Simulation summary

[PBEsol] YFeSi (space group No. 129): V/N = 17 Å^3/atom
[LDA] ordered Sc0.5In0.5N (space group No. 166), (0001)-plane biaxial strain: +1.6%: V/N = 12 Å^3/atom
[PET-MAD-S 1.6 (machine-learned potential)] ordered In0.5Al0.5S (space group No. 46): V/N = 24 Å^3/atom
[MS0] Bi2Sn2O7 (space group No. 12), P = 12 GPa: V/N = 12 Å^3/atom
[PET-OMat-S+D3(BJ) (machine-learned potential)] Mg2TiO4 (space group C2/m): V/N = 12 Å^3/atom
[rVV10] SrMgAl4 (space group No. 191): V/N = 23 Å^3/atom
[MACE-MPA-0 (machine-learned potential)] Rh6CuNiAl4 (space group No. 139): V/N = 13 Å^3/atom
[BEEF-vdW] CaLa2Ga3 (space group No. 123), +2.4% [001] uniaxial strain: V/N = 27 Å^3/atom
[HSE06] KGaTe2 (space group No. 122): V/N = 37 Å^3/atom
[PBEsol] ordered Zn0.75Cd0.25S0.25Se0.5Te0.25 (space group No. 6): V/N = 24 Å^3/atom
[PET-OMat-S (machine-learned potential)] BaAlGaSe4 (space group No. 40): V/N = 30 Å^3/atom
[HSE06] Cu2ScInW4O16 (space group C2): V/N = 12 Å^3/atom
[PBEsol] InGa4P2Bi3 (space group No. 160): V/N = 28 Å^3/atom
[SCAN] NaO (space group No. 187): V/N = 12 Å^3/atom; vs expt.: NaO (P-62m): volume = 12.48 Å³/atom (diffraction)
[PET-OMAD-S (machine-learned potential)] SbInSe2 (space group Cm): V/N = 27 Å^3/atom
[HISS] Ta3VW2C3 (space group P3m1): V/N = 13 Å^3/atom
[PBEsol] InGaPAs (space group Pmc21): V/N = 24 Å^3/atom
[LDA] Sc2SbSe (space group P4/mmm): V/N = 22 Å^3/atom
[HSE06] Ba4AsSbBr2 (space group No. 10): V/N = 41 Å^3/atom
[PBEsol] half-Heusler MgNiSb (space group No. 216): V/N = 18 Å^3/atom
[LDA] CaFe2Si2 (space group No. 69): V/N = 14 Å^3/atom
[LDA] tetragonal KN3: V/N = 15 Å^3/atom; vs expt.: volume = 16.62 Å³/atom (diffraction)
[PET-MAD-S 1.6 (machine-learned potential)] Pb6S2TeSe3 (space group No. 38): V/N = 30 Å^3/atom
[optB88-vdW] NbMoCN (space group No. 187): V/N = 11 Å^3/atom
[vdW-DF] NaCaLaCl6 (space group No. 143): V/N = 25 Å^3/atom
[PBEsol] TlCdInI6 (space group No. 149): V/N = 41 Å^3/atom
[r2SCAN+D3(BJ)-ATM] ordered CsLiCdTe1.5Se0.5 (space group No. 5): V/N = 32 Å^3/atom
[HSE06] Ti2Rh (space group No. 139), (100)-plane biaxial strain: +0.5%: V/N = 15 Å^3/atom
[rMS-RPBEl] wurtzite ZnSe, -0.5% [11-20] uniaxial strain: V/N = 23 Å^3/atom; vs expt.: unstrained ZnSe (P63mc): volume = 22.39 Å³/atom (diffraction)
[LDA] ZrPtCuAl (space group No. 216): V/N = 15 Å^3/atom
[PBEsol] PdCuZn2 (space group No. 59): V/N = 13 Å^3/atom
[PET-OMat-S (machine-learned potential)] WRu3Si2 (space group P4/mmm): V/N = 13 Å^3/atom